Simulation summary

## magnesium orthotitanate in P4122
r2SCAN meta-GGA results
volume per atom: 10.7 Å^3/atom

## Fe2Ni3Ge in P-3m1, pressurized to 1.5 GPa
DFT (PBEsol) results
(V − V0)/V0: -0.807 %

## Cs2PuO2Br4 in C2/m
r2SCAN meta-GGA results
net magnetic moment μ: 0.22 μ_B/atom

## GaAl3BAs5 in R3m
PET-MAD-S 1.6 (machine-learned potential) results
volume per atom: 21.1 Å^3/atom

## NbMo2SiC4 in P3m1, P3m1 configuration, 30% heteroatomic pairs
r2SCAN meta-GGA results
remark: doubtful
lattice constant a: 3.238 Å
c-axis length: 22.15 Å

## Nb3TiB2Sn2 in P3m1, in the Nb3TiC2Sn2 lattice
r2SCAN meta-GGA results
bulk modulus K: 179 GPa

## NbV2Si in Ama2, (100) plane strained biaxially by +1%, remaining dimensions unchanged
HSE06 hybrid DFT results
calculated bandgap: 0.00 eV

## Mg2Hg3ZnS6 in P3m1, pressurized to 1 GPa
MACE-MPA-0+D3(BJ) (machine-learned potential) results
volume per atom: 23.3 Å^3/atom

## Ta2W3N5 in Amm2, at 10 GPa
SCAN results
mean density of states in a window of roughly ±0.2 eV centred on EF: 0.360 states/eV per atom

## CuAuNiSn2 in P3m1
HSE06 hybrid DFT results
lowest optical phonon frequency at Γ (imaginary shown as negative): 59.64 cm^-1

## CrMo2C2 in R-3m
HISS results
net magnetic moment μ: 0.39 μ_B/atom

## ScOs2 in Fd-3m
HSE06 hybrid DFT results
calculated bandgap: 0.00 eV
observed: ScOs2 (C14, P63/mmc): band gap 0 eV (a metal, no gap)

## Ru2Ir9Co in P4/mmm, +1% biaxial strain in the (100) plane
DFT (PBEsol) results
mean density of states in a window of roughly ±0.4 eV centred on EF: 1.016 states/eV per atom
spin polarization near the Fermi level: -1.19 %
E(ε) − E(0): 5.392 meV per atom
average of the two in-plane principal stresses (tension taken as positive): 6.307 GPa

## Fe2AuPdNi4 in P4/mmm
DFT-LDA results
elastic tensor component C13: 194.4 GPa
elastic tensor component C33: 307.9 GPa
elastic tensor component C44: 136.8 GPa
maximum local spin moment: 2.932 μB
magnetocrystalline anisotropy energy (positive for an easy axis): -0.035 meV per atom
magnetocrystalline anisotropy constant K (K > 0 for an easy axis): -0.477 MJ/m³

## PbTiGeO5 in C2/c
r2SCAN0 results
calculated bandgap: 4.11 eV

## Ni2Ag3 in I4/mmm
AM05+SOC results
net magnetic moment μ: 0.19 μ_B/atom

## C4Br4S3 in P-1, (010) plane strained biaxially by +1.5%, remaining dimensions unchanged
r2SCAN+D3(BJ) results
average electron effective mass: 1.52 mₑ

## WTaMoNi5 in Cm
r2SCAN meta-GGA results
volume per atom: 12.6 Å^3/atom

## Ag2In4BiSbS4 in C222
r2SCAN meta-GGA results
volume per atom: 28.4 Å^3/atom

## SrVAlS4 in P4/nbm
DFT (PBEsol) results
G_Hill: 16.24 GPa
Young's modulus (Voigt–Reuss–Hill average): 42.55 GPa
elastic tensor component C11: 61.36 GPa
elastic tensor component C12: 19.66 GPa
elastic tensor component C13: 19.70 GPa
elastic tensor component C33: 104.2 GPa

## V2Ga in Cmcm
HSE06 hybrid DFT results
mean density of states in a window of roughly ±0.2 eV centred on EF: 0.506 states/eV per atom

## TiZrCN in P4mm
PET-OMat-S (machine-learned potential) results
G_Hill: 159.9 GPa
Young's modulus (Voigt–Reuss–Hill average): 390.4 GPa
elastic tensor component C11: 447.7 GPa
elastic tensor component C12: 144.6 GPa
elastic tensor component C13: 113.3 GPa
elastic tensor component C33: 458.0 GPa
observed: TiZrCN (alloy, Fm-3m): Young's modulus 430 GPa (sound velocity)

## magnesium tetraboride in Pnma, ε_biax = +2.4% in the (001) plane
MS-PBEl results
calculated lowest direct bandgap: 0.667 eV

## TaCo2 in I4/mmm
HSE06 hybrid DFT results
volume per atom: 13.7 Å^3/atom
observed: TaCo2 (Fd-3m): volume 12.59 Å³/atom (diffraction)

## Pd3Al in Fm-3m
optB86b-vdW results
formation energy per atom: -0.57 eV per atom

## U2TlSe6 in Immm, (001) plane strained biaxially by +3.6%, remaining dimensions unchanged
DFT-LDA results
remark: doubtful: the k-mesh, or the interpolation on it, may be too coarse
net magnetic moment μ: 0.39 μ_B/atom

## Ni3Ge in P63/mmc
HSE06 hybrid DFT results
mean density of states in a window of roughly ±0.2 eV centred on EF: 0.308 states/eV per atom

## Zn7Cu in Fmmm
MACE-MPA-0 (machine-learned potential) results
volume per atom: 14.3 Å^3/atom

## HfNbS2Te2 in P3m1
DFT-LDA results
remark: doubtful: it includes the strain energy of another functional's geometry
formation energy per atom: -0.98 eV per atom

## Cu2BiBSe4 in Ama2
r2SCAN meta-GGA results
formation energy per atom: -0.11 eV per atom

## lead(IV) sulfide in I4/mcm
r2SCAN meta-GGA results
formation energy per atom: -0.42 eV per atom

## Fe4Pt3Pd in C2/m
PET-OMat-S (machine-learned potential) results
G_Hill: 135.9 GPa
Young's modulus (Voigt–Reuss–Hill average): 337.2 GPa
Poisson's ratio νH in the Hill approximation: 0.240
longitudinal wave velocity of the polycrystalline aggregate: 5.209 km s⁻¹
shear sound speed (polycrystalline): 3.045 km s⁻¹
θD^el: 428.0 K